{"formula": "Sc₄AgZn₂Al", "sg": "C2/m, No. 12", "case": "R3̄m site ordering", "xc": "GGA-PBEsol", "electronic DOS in a window of about ±0.4 eV centered on the Fermi energy [states/eV per atom]": 0.810}
{"formula": "AgCrP2S6", "sg": "P2/c", "case": "-1.2% uniaxial strain along [001]", "xc": "r2SCAN+rVV10", "remark": "not the ground state", "total magnetic moment per atom [μ_B/atom]": 0.30}
{"formula": "moganite (SiO₂)", "case": "under uniaxial strain of -1.5% in the [100] direction", "xc": "SevenNet-0 (machine-learned potential)", "average volume per atom [Å^3/atom]": 13.7, "experiment": "unstrained SiO2 (C2/c): volume 12.67 Å³/atom (298 K, diffraction)"}
{"formula": "Lu₂TaNbN₄O₂", "sg": "Pm, No. 6", "xc": "MACE-MPA-0 (machine-learned potential)", "lowest zone-center optical phonon frequency (negative if imaginary) [cm⁻¹]": 59.55}
{"formula": "Ag₇Si₂", "sg": "P3̄m1, No. 164", "xc": "HSE", "remark": "doubtful: it includes the strain energy of another functional's geometry", "E_form [eV/atom]": 0.20}
{"formula": "MgZrHg", "sg": "P4/nmm, No. 129", "xc": "GGA-PBEsol", "remark": "without LO-TO splitting", "top zone-centre optical mode [cm⁻¹]": 227}
{"formula": "MnP-type VS", "case": "under uniaxial strain of -0.8% in the [100] direction", "xc": "SevenNet-l3i5 (machine-learned potential)", "strain energy per atom [meV atom⁻¹]": 0.365, "uniaxial tensile stress (negative in compression) [GPa]": -1.079}
{"formula": "Ag₇Ga₂", "sg": "P3̄m1, No. 164", "case": "+2% strain along [0001], no Poisson relaxation", "xc": "TPSS", "calculated band-gap energy [eV]": 0.00}
{"formula": "HgAl₂Te₄", "sg": "P4̄2m, No. 111", "xc": "HSE", "calculated band-gap energy [eV]": 1.53}
{"formula": "Ti4ZrTe10", "sg": "P-3m1", "xc": "DFT-LDA", "remark": "doubtful: it includes the strain energy of another functional's geometry", "E_form [eV/atom]": -0.73}
{"formula": "UV2", "sg": "Fd-3m", "case": "+4.5% uniaxial strain along [001]", "xc": "r²SCAN", "density ρ [g/cc]": 11.58, "mean nearest-neighbor separation [Å]": 2.685, "shortest center-to-vertex distance in the U coordination polyhedron [Å]": 2.988, "longest U bond length in the first coordination shell [Å]": 3.166, "⟨ε_⊥⟩ [%]": -1.350}
{"formula": "CoPtPdSi₃", "sg": "P4mm, No. 99", "case": "under an applied pressure of 10 GPa", "xc": "DFT-LDA", "electronic DOS in a window of about ±0.2 eV centered on the Fermi energy [states/eV per atom]": 0.484}
{"formula": "W2Ru5Ni", "sg": "Amm2", "case": "+2% biaxial strain in the (001) plane", "xc": "GGA-PBEsol", "average volume per atom [Å^3/atom]": 13.9}
{"formula": "Y₃GaSe₂", "sg": "Immm, No. 71", "xc": "OFR2", "electronic DOS in a window of about ±0.2 eV centered on the Fermi energy [states/eV per atom]": 0.225}
{"formula": "Rb₂IrBr₅", "sg": "P4/mmm, No. 123", "xc": "MACE-MPA-0 (machine-learned potential)", "remark": "without LO-TO splitting", "top zone-centre optical mode [cm⁻¹]": 190}
{"formula": "Mo3RuIrPt", "sg": "Amm2", "case": "+2.4% uniaxial strain along [001], other dimensions held", "xc": "GGA-PBEsol", "electronic DOS in a window of about ±0.4 eV centered on the Fermi energy [states/eV per atom]": 0.802, "uniaxial tensile stress (negative in compression) [GPa]": 10.60}
{"formula": "VMoP₂", "sg": "P3m1, No. 156", "xc": "DFT-LDA", "remark": "doubtful: it includes the strain energy of another functional's geometry", "energy relative to the ordered P63/mmc structure [meV atom⁻¹]": 45.36}
{"formula": "Pd₂Bi", "sg": "Cmc2₁, No. 36", "xc": "r²SCAN", "B_0 [GPa]": 116}
{"formula": "CdBi₂", "sg": "P3̄m1, No. 164", "xc": "GGA-PBEsol", "B_0 [GPa]": 44}
{"formula": "Nb₇Pt", "sg": "I4/mmm, No. 139", "xc": "r²SCAN", "electronic DOS in a window of about ±0.2 eV centered on the Fermi energy [states/eV per atom]": 0.738}
{"formula": "LaEu₂Al₆Ge₆", "sg": "P3̄1m, No. 162", "xc": "PBEsol+U+SOC", "total magnetic moment per atom [μ_B/atom]": 0.93}
{"formula": "Rb₂K₂Pb₂SnSi", "sg": "Amm2, No. 38", "xc": "GGA-PBEsol", "electronic DOS in a window of about ±0.2 eV centered on the Fermi energy [states/eV per atom]": 0.731}
{"formula": "CS₂", "sg": "Cmce, No. 64", "case": "under an applied pressure of 4 GPa", "xc": "r2SCAN+rVV10", "electron effective mass m* [mₑ]": 0.84}
{"formula": "Fe₂Pt₇", "sg": "P6̄2m, No. 189", "xc": "r²SCAN", "electronic DOS in a window of about ±0.2 eV centered on the Fermi energy [states/eV per atom]": 0.615, "near-E_F spin polarization [%]": -20.07, "largest local spin magnetic moment μ_spin [μ_B]": 3.384}